DFT results

formula  space group  functional  V/N [Å^3/atom]  observed
Hg2Ge2Bi3As  #5  r2SCAN+rVV10  30.9  -
CrB-type NbB  Cmcm  optB88-vdW  11.5  volume = 11.39 Å³/atom (diffraction)